Simulation summary

Li2ClF (P4/mmm, No. 123) by DFT (LDA) => volume 12.0 Å³/atom
Ni3AgIn8 (P422, No. 89) by DFT (PBE) => volume 20.1 Å³/atom
MgHgSe2 (R3m) by AM05 => volume 28.2 Å³/atom
C14 CaMg2 by SevenNet-0 (machine-learned potential) => volume 28.4 Å³/atom; vs measured: volume 28.74 Å³/atom (293 K, diffraction)
ZnSiN2 (R-3m) by MACE-MPA-0 (machine-learned potential) => volume 8.9 Å³/atom
MgBe2P2 (P-3m1) by PET-OMAD-S (machine-learned potential) => volume 14.1 Å³/atom
ordered In0.5Ga0.5As (P3m1, No. 156) by DFT (PBEsol) => volume 25.4 Å³/atom
ordered InP0.5Sb0.5 (P3m1, No. 156) by DFT (PBEsol) => volume 29.8 Å³/atom
Sn3Si2GeC6 (Cm, No. 8) by PET-OMAD-S (machine-learned potential) => volume 13.3 Å³/atom
zinc metatitanate (C2/m, No. 12) by rigid-ion Morse (force field) => volume 11.4 Å³/atom
HfZr2CN2 (Imm2, No. 44) by DFT (PBE) => volume 12.3 Å³/atom
In2Sc3AlN6 (Cm, No. 8) by DFT (PBEsol) => volume 11.2 Å³/atom
Fe2W2Ni (Cmmm, No. 65) by DFT (r2SCAN) => volume 12.4 Å³/atom
NaSc3HgSb3As (R3m, No. 160) by PET-OMat-S (machine-learned potential) => volume 32.1 Å³/atom
titanium monoselenide (Pnma, No. 62) by SevenNet-0 (machine-learned potential) => volume 17.6 Å³/atom; vs measured: volume 17.56 Å³/atom (diffraction)
pseudobrookite-type trititanium pentoxide by DFT (LDA) => volume 11.0 Å³/atom; vs measured: volume 10.77 Å³/atom (diffraction)
ordered WS1.5Se0.5 (Pm, No. 6) by PBE+D3(BJ) => volume 18.0 Å³/atom
Zn2SSe (P3m1) by Stillinger-Weber (force field) => volume 21.4 Å³/atom
Zr4Sc2GaTe2 (Amm2, No. 38) by PET-OMat-S (machine-learned potential) => volume 21.9 Å³/atom
MoRuNi (C2/m, No. 12) by MACE-MPA-0 (machine-learned potential) => volume 13.5 Å³/atom
MgCdZnTe3 (Imm2, No. 44) by DFT (LDA) => volume 30.6 Å³/atom
ordered Sn0.5Si0.5O2 (I41/amd, No. 141) by DFT (PBE) => volume 11.0 Å³/atom
chalcopyrite copper gallium sulfide by DFT (PBE) => volume 19.5 Å³/atom; vs measured: volume 18.72 Å³/atom (diffraction)
monoclinic zirconia by rigid-ion Morse (force field) => volume 11.8 Å³/atom; vs measured: volume 11.72 Å³/atom (diffraction)